Sn2P2Se6 (Pc): theory against experiment

### Band gap
| source | value | notes |
|---|---|---|
| r2SCAN+rVV10 | 1.63 eV | calculated |
| DD-RSH-CAM with spin-orbit coupling | 2.00 eV | calculated |
| HSE06 | 2.00 eV | calculated |
| expt. | 2.0 eV | 77 K |